DFT results

FeCo4Ni3 (P-4m2) | MEAM (force field) | volume: 11.2 Å³/atom
FeCo2Te4 (C2/m) | revPBE | net magnetic moment: 0.24 μB/atom
Ta3Al (Pm-3n) | GGA-PBEsol | volume: 17.1 Å³/atom
Nb5Mn5Si6 (P31m), at 6 GPa | r²SCAN | density of states within about 0.4 eV of the Fermi level: 0.534 states/eV per atom | spin polarisation near the Fermi level: -5.10 % | largest spin moment on one atom: 3.473 μB
rocksalt lead monoselenide (Fm-3m) | LDA | volume: 27.6 Å³/atom; vs expt.: volume 28.67 Å³/atom (298 K, diffraction)
cadmium tin diarsenide (P-4m2) | revTPSS | volume: 28.4 Å³/atom
VNbAs2Cl2 (P2/m), +1% biaxial strain in the (010) plane | GGA-PBEsol | volume: 19.3 Å³/atom
Cd4SeTe3 (Cm), +2.4% biaxial strain in the (100) plane, other dimensions held | mBJ | hole mass (harmonic mean over directions): 0.356 m_e
HfTaTiSi6 (P2) | PBE+rVV10L | density of states within about 0.2 eV of the Fermi level: 0.281 states/eV per atom
Janus SnSSe | PBE+D3(BJ) | density: 5.293 g/cm³ | mean distance to the nearest neighbour: 2.643 Å | lattice constant a: 3.753 Å | lattice constant c: 5.908 Å | mean distance from the Sn site to its 6 nearest neighbours: 2.657 Å
luzonite Ga3AlAs4 (P-43m), at 2 GPa | rSCAN | volume: 22.3 Å³/atom
beryllium dibromide (Ibam), -1.2% uniaxial strain along [001] | PBE+D3(BJ) | static dielectric constant: 4.1